Calculated properties

- monoclinic POFCl2 (space group P21/c, No. 14), at 6 GPa: DD-RSH-CAM theoretical smallest direct gap 9.645 eV
- monoclinic Y2C3N6 (space group C2/m, No. 12), -4.5% (001) biaxial strain, out-of-plane dimension fixed: HISS theoretical smallest direct gap 4.214 eV, strain-induced change in total energy 37.32 meV/atom, avg. in-plane stress (+ = tension) -11.63 GPa
- orthorhombic GaLuTe3 (space group Cmc21, No. 36): HSE06+D3(BJ) theoretical smallest direct gap 0.942 eV, hole effective mass m_h* harmonically averaged over directions 0.287 m0, Hill-averaged shear modulus G_H 17.18 GPa, Young's modulus E in the Hill approximation 43.76 GPa, Voigt-Reuss-Hill Poisson ratio ν_VRH 0.274
- cubic cadmium fluoride: HSE06+D3(BJ) theoretical smallest direct gap 5.693 eV [lab value: smallest direct gap 8.7 eV]
- rhombohedral Lu4Ba3O9 (space group R3, No. 146): B3PW91 theoretical smallest direct gap 5.330 eV [lab value: band gap 5.64 eV (powder, diffuse reflectance)]
- cubic TiMg6O8 (space group Fm-3m, No. 225), under uniaxial strain of +1.5% in the [001] direction, other dimensions fixed: DFT (LDA) theoretical smallest direct gap 3.716 eV
- triclinic In2Bi2S5O (space group P1, No. 1), -2.25% biaxial strain parallel to (010): DFT-PBEsol theoretical smallest direct gap 1.587 eV
- orthorhombic Ga3Sc5N8 (space group Pmmm, No. 47): r²SCAN0 theoretical smallest direct gap 2.782 eV
- orthorhombic Zn2MgS3 (space group Pmn21, No. 31): DD-PBE0 theoretical smallest direct gap 3.936 eV
- hafnon (hafnium silicate), +2% biaxial strain parallel to (100): DFT-HSE06 theoretical smallest direct gap 7.392 eV
- orthorhombic B4P3N (space group Imm2, No. 44), +1% biaxial strain parallel to (010): evGW@r²SCAN theoretical smallest direct gap 1.469 eV
- monoclinic PZT 50/50 (Pb2ZrTiO6) (space group Cm, No. 8), -3% biaxial strain parallel to (010): SCAN theoretical smallest direct gap 2.778 eV
- monoclinic ZrRb2Cl2I4 (space group C2/m, No. 12), +1.5% biaxial strain parallel to (001): r²SCAN+D3(BJ)-ATM+SOC theoretical smallest direct gap 2.260 eV
- trigonal InLi2NaP2 (space group P-3m1, No. 164): DFT-HSE06 theoretical smallest direct gap 1.372 eV
- aluminum antimonide (AlSb): evGW0@r²SCAN theoretical smallest direct gap 2.606 eV [lab value: smallest direct gap 2.3 eV]
- tetragonal Al2InP2As (space group I-4m2, No. 119), -3% biaxial strain parallel to (110): r²SCAN+D4 theoretical smallest direct gap 1.869 eV